Simulation summary

orthorhombic HfTi2Ru3Al6 [#44] | PET-OMat-S (machine-learned potential) | formation energy: -0.53 eV per atom
Ti3TaIn2C2 [P3m1] | r²SCAN | resistivity from phonons at 300 K (in the basal plane): 18.10 μΩ cm | resistivity from phonons at 300 K (along c): 58.02 μΩ cm | electron-phonon coupling constant λ: 0.293 | electrons' mean free path at 300 K: 15.34 nm
tetragonal MgCd2WN4 [#121] | evGW@r2SCAN | calculated band gap: 2.39 eV
cubic Cs2SrCdBr6 [#225] | PET-MAD-S 1.6 (machine-learned potential) | lowest optical phonon at the zone centre (negative if imaginary): -53.28 cm⁻¹
ZnSiN2 [I-42d], +1.2% biaxial strain in the (001) plane | GGA-PBEsol | static dielectric constant: 9.8
AgCuF6 [P312], +1.2% shear strain between [11-20] and [1-100] | PET-OMat-S (machine-learned potential) | energy relative to the unstrained cell: 0.132 meV/atom | shear stress: 0.283 GPa
ZnTa2O6 [C2/m], on the lattice of CdTa2O6 | r²SCAN | lowest optical phonon at the zone centre (negative if imaginary): -119.5 cm⁻¹ | mean electronic relative permittivity: 4.143 | long-wavelength refractive index (mean over directions): 2.035
B2PSb [R3m], at 8 GPa | CAM-B3LYP | calculated smallest direct gap: 5.321 eV
orthorhombic silicon diselenide [#20] | r²SCAN (remark: without LO-TO splitting) | highest zone-center phonon: 459 cm⁻¹; vs measured: SiSe2 (bulk chain structure of edge-sharing tetrahedra, Ibam): highest zone-centre phonon = 515 cm⁻¹ (Raman)
trigonal selenium [#152], +1.6% biaxial strain in the (11-20) plane, other dimensions held | HSE06+D3(BJ) | calculated smallest direct gap: 1.678 eV; vs measured: unstrained Se (P3221): smallest direct gap = 1.95 eV (at an unstated temperature)
La4IrZn3 [P4/mmm] | BEEF-vdW | volume: 26.1 Å³ per atom
TaNiCu4 [F-43m] | SevenNet-l3i5 (machine-learned potential) | lowest optical phonon at the zone centre (negative if imaginary): 69.44 cm⁻¹